Calculated properties

Li2CaHfF8 (I-4); hybrid DFT (HSE06); calculated least direct gap: 9.53 eV
ZrTh₂N₃Br₃ (No. 59); hybrid DFT (HSE06); calculated least direct gap: 1.56 eV; calculated band gap with spin-orbit coupling: 1.26 eV
BeBrCl (No. 36); hybrid DFT (HSE06); calculated least direct gap: 7.06 eV
α-B2O3 (P3121); hybrid DFT (HSE06); calculated least direct gap: 8.71 eV
Ga₂InIr (No. 136); DFT (r2SCAN); calculated least direct gap: 0.21 eV
PaNaN₂ (No. 166); hybrid DFT (HSE06); calculated least direct gap: 3.82 eV
KHf₂As₃O₁₂ (No. 167); hybrid DFT (HSE06); calculated least direct gap: 6.31 eV
InHfS4Cl (Pmmn); hybrid DFT (HSE06); calculated least direct gap: 2.01 eV
AgNO₃·H₂O (No. 5); hybrid DFT (HSE06); calculated least direct gap: 4.02 eV
Li₃SbTe₃ (No. 160); hybrid DFT (HSE06); calculated least direct gap: 2.05 eV; density: 4.39 g/cm³; energy above competing phases: 70 meV/atom
PdRaO₂ (No. 63); hybrid DFT (HSE06); calculated least direct gap: 3.50 eV
MoWSe₂S₂ (No. 187); hybrid DFT (HSE06); calculated least direct gap: 1.46 eV [experimental value: MoWSe2S2 (alloy, P63/mmc): optical gap 1.74 eV (nanostructure, UV-Vis absorbance)]
K3TaSe4 (I-43m); hybrid DFT (HSE06); calculated least direct gap: 2.84 eV
Pr₃CBr₅ (No. 2); hybrid DFT (HSE06) (remark: 4f levels left out); calculated least direct gap: 0.93 eV
Sr₃As₁₁P₃ (No. 4); hybrid DFT (HSE06); calculated least direct gap: 1.85 eV
LiAuS (Fddd); hybrid DFT (HSE06); calculated least direct gap: 2.12 eV
NaBiTi₂O₆ (NBT) (No. 146); hybrid DFT (HSE06); calculated least direct gap: 4.14 eV [experimental value: Na0.5Bi0.5TiO3 (alloy, R3c): optical gap 3.03 eV (ceramic, direct-gap Tauc plot, UV-visible Tauc plot)]
Na2Mg(CO3)2 (R-3); hybrid DFT (HSE06); calculated least direct gap: 6.68 eV
NaBrF₄ (sodium tetrafluorobromate(III)) (No. 140); r2SCAN+rVV10; calculated least direct gap: 3.53 eV
CuGe₂P₃ (No. 9); hybrid DFT (HSE06); calculated least direct gap: 1.09 eV [experimental value: CuGe2P3 (E1, F-43m): optical gap 0.9 eV (powder, 300 K, diffuse reflection)]
chalcopyrite NaPN2 (I-42d); PBE0; calculated least direct gap: 7.08 eV; density: 3.17 g/cm³
Ca₃AsCl₃ (No. 221); hybrid DFT (HSE06); calculated least direct gap: 2.72 eV
SnO (P21/c); hybrid DFT (HSE06); calculated least direct gap: 2.20 eV [experimental value: SnO (P4/nmm): smallest direct gap 2.27 eV]
Ga₂Ba₃N₄ (No. 52); hybrid DFT (HSE06); calculated least direct gap: 2.74 eV
CsNa2HSe2 (I4mm); hybrid DFT (HSE06); calculated least direct gap: 3.18 eV
NaOH (sodium hydroxide) (No. 57); hybrid DFT (HSE06); calculated least direct gap: 5.29 eV; density: 2.28 g/cm³; energy above competing phases: 8 meV/atom [experimental value: NaOH (Cmcm): density 2.03 g/cm³]
AlGaCdTe₄ (No. 82); DFT (r2SCAN); calculated least direct gap: 1.25 eV
SbTeI (antimony telluroiodide) (No. 12); hybrid DFT (HSE06); calculated least direct gap: 1.62 eV
AsPS₃ (No. 160); hybrid DFT (HSE06); calculated least direct gap: 1.22 eV
CAs₂O₅ (No. 19); DFT (r2SCAN); calculated least direct gap: 4.89 eV
Zn₂GeO₄ (zinc germanate) (No. 55); hybrid DFT (HSE06); calculated least direct gap: 3.49 eV [experimental value: Zn2GeO4 (R-3): band gap 4.9 eV (300 K)]
SnGeTe₂ (No. 160); r2SCAN+rVV10; calculated least direct gap: 0.60 eV